DFT results

When La3SbBiAs [C2/c] is calculated with hybrid DFT (HSE06), the theoretical electronic band gap is 0.0 eV.
When Sr3Al2As4 [C2/c] is calculated with DFT (LDA) (remark: doubtful: it includes the strain energy of another functional's geometry), the ΔEf is -1.0 eV per atom.
When gold tribromide [P-1] (pressurized to 3 GPa) is calculated with rVV10, the volume per atom is 27 A^3/atom. Experimentally, AuBr3 (P21/c) at ambient pressure has a volume of 30.66 Å³/atom (diffraction).
We ran LAK on ZrTiPt2Si2 [P-4m2] (-4.5% biaxial strain in the (001) plane) and found that its energy relative to the unstrained structure is 54.96 meV atom⁻¹ and its mean biaxial stress (tension positive) is -10.82 GPa.